Computed values

We ran rev-vdW-DF2 on tetragonal GeTeTh (I4/mmm) (remark: doubtful: it includes the strain energy of another functional's geometry) and found that its formation energy per atom is -1.0 eV atom⁻¹.
We ran PET-OMat-S (machine-learned potential) on rhombohedral CdSSeSn (R-3m) (SL with (m, n) = (2, 2)) and found that its Voigt–Reuss–Hill shear modulus is 23.12 GPa, its E_VRH is 61.01 GPa, its elastic stiffness constant C11 is 87.92 GPa, its elastic stiffness constant C12 is 43.13 GPa, its elastic stiffness constant C13 is 39.86 GPa and its elastic stiffness constant C33 is 84.87 GPa.
We ran MACE-MPA-0 (machine-learned potential) on orthorhombic CN3Ti4 (Cmmm) and found that its atomic volume is 10 Å3/atom.
When tetragonal Pb2SSe2Sn2Te (P4/mmm) (SL with (m, n) = (1, 1)) is calculated with PET-OMat-S (machine-learned potential), the Voigt–Reuss–Hill shear modulus is 21.74 GPa, the E_VRH is 56.37 GPa, the elastic stiffness constant C11 is 73.16 GPa, the elastic stiffness constant C12 is 48.64 GPa, the elastic stiffness constant C13 is 14.83 GPa and the elastic stiffness constant C33 is 112.2 GPa.
When AlCNb2 MAX phase (P63/mmc) is calculated with PBEsol, the calculated energy gap is 0.0 eV. As measured, it has a band gap of 0 eV (a metal, no gap).
When orthorhombic BrIIn2 (Amm2) (SL with (m, n) = (3, 3)) is calculated with r2SCAN, the me* is 0.34 m₀.
We ran r²SCAN+rVV10 on a free-standing 2D crystal of Bi2STe2 (parallel bilayer, Te-on-Te stacking) and found that its ionization potential (IP) is 5.5 eV.
When orthorhombic Na2NbO6Ta (Pmm2) (SL with (m, n) = (2, 2)) is calculated with PBEsol, the me* is 0.46 m₀.
We ran PBEsol0 on Cd2ZnHgS2Se2 (R3m) (1 + 1 superlattice) and found that its calculated energy gap is 1.5 eV.
We ran PW91 on a free-standing 2D crystal of platinum(IV) selenide (bilayer, parallel stacking, Se over Pt) and found that its ionization potential (IP) is 5.2 eV.
We ran PBE on tetragonal CoRh (P4/nmm) (SL with (m, n) = (4, 4)) and found that its formation energy per atom is 0.0 eV atom⁻¹.
When tetragonal AlIn2PSb2 (I-4m2) is calculated with PBE+SOC (remark: doubtful: the gap is so narrow that the bands may be crossed or inverted), the calculated energy gap is 0.1 eV.